- CdHgSSe [R3m]: DFT-r2SCAN (remark: without LO-TO splitting) top zone-centre optical mode 256 cm-1
- Ta₃Ti₂W [Cmmm]: PET-MAD-S 1.6 (machine-learned potential) shear modulus (VRH average) 26.29 GPa, Hill Young's modulus EH 74.05 GPa, polycrystalline Poisson's ratio ν (Hill average) 0.408, longitudinal sound velocity vl (polycrystalline) 3.598 km s⁻¹, polycrystalline shear wave velocity 1.417 km s⁻¹, Debye temperature derived from elastic moduli 184.6 K
- AgGaPt₂ [I4/mmm], at the lattice parameters of MgPt₂Ga: HISS density of electronic states g(E) within roughly 0.2 eV on either side of the Fermi level 0.199 states/eV per atom, Fermi-surface average of vF 12.86 10⁵ m/s
- CHf₂Zr₂ [P-3m1]: DFT-r2SCAN calculated band gap 0.00 eV
- Ge₃MoSiTi [C2], (010)-plane biaxial strain: -1.5%: PET-MAD-S 1.6 (machine-learned potential) volume 14.5 A^3/atom
- In2Ga2AlSb5 [R3m]: AM05 (remark: doubtful: it includes the strain energy of another functional's geometry) formation enthalpy -0.09 eV/atom
- CaI₃K [R-3]: PET-OMat-S (machine-learned potential) shear modulus (VRH average) 4.30 GPa, Hill Young's modulus EH 11.51 GPa, c11 18.90 GPa, c12 10.84 GPa, c13 8.58 GPa, c33 15.08 GPa
- BaO₆TeW [P3]: PET-OMAD-S+D3(BJ) (machine-learned potential) volume 15.6 A^3/atom
- fluorite CaF₂, shear strain of +3.38% between the [110] and [001] directions: DFT-r2SCAN (remark: without LO-TO splitting) top zone-centre optical mode 331 cm-1; vs experiment: unstrained CaF2 (fluorite, Fm-3m): highest zone-centre phonon 320 cm⁻¹ (Raman spectroscopy)
- FePtRhV [Pmmm], uniaxial [001] strain of +1%, laterally clamped: optB88-vdW (remark: doubtful) magnetization M 0.43 μ_B/atom
- AlInSn₂ [P4/mmm]: DFT-r2SCAN (remark: doubtful) Fermi-surface average of vF 11.11 10⁵ m/s
- Al₂InN₄Sc [R-3m], P = 7.5 GPa: DFT-PBEsol volume 9.8 A^3/atom
- Ca₄Mg₂STe₅ [C2/m]: r²SCAN+D3(BJ)-ATM (remark: doubtful: it includes the strain energy of another functional's geometry) formation enthalpy -1.68 eV/atom
- L12 Au₃Pd: DFT-PBEsol (remark: doubtful) density of electronic states g(E) within roughly 0.2 eV on either side of the Fermi level 0.322 states/eV per atom, Fermi-surface average of vF 8.326 10⁵ m/s
- AgLaN [P4/nmm]: DFT-PBEsol volume 17.9 A^3/atom
- In2Ga4NP4As [P1]: DFT-r2SCAN volume 20.5 A^3/atom
- Cl₂SSr₂ [R-3m]: rVV10 hole eff. mass (directional harmonic avg.) 1.153 m_e, shear modulus (VRH average) 12.72 GPa, Hill Young's modulus EH 32.53 GPa, c11 60.41 GPa, c12 18.13 GPa
- Al₂As₃In [Imm2]: PBEsol0 calculated minimum direct energy gap 2.441 eV
- Ba₂IrNZn [P4/mmm], ε_[110] = +2%, uniaxial: N12 lowest ω_opt(Γ) (< 0 if imaginary) -42.16 cm-1
- BeCd₃Te₄ [P3m1]: DFT-HSE06 calculated minimum direct energy gap 1.824 eV
- Br₂HgI₂Pb [C2/m]: HSE06+D3(BJ) (remark: without LO-TO splitting) top zone-centre optical mode 129 cm-1
- Ba₂NiO₆Pd [P3m1]: DFT-r2SCAN (remark: doubtful) average ε∞ 5.447, directionally averaged long-wavelength refractive index 2.334
- CdHf₃N₄ [Pm-3m]: DFT (LDA) formation enthalpy -1.79 eV/atom
- Ge₁₃Si [I-4m2]: DFT-r2SCAN (remark: without LO-TO splitting) top zone-centre optical mode 397 cm-1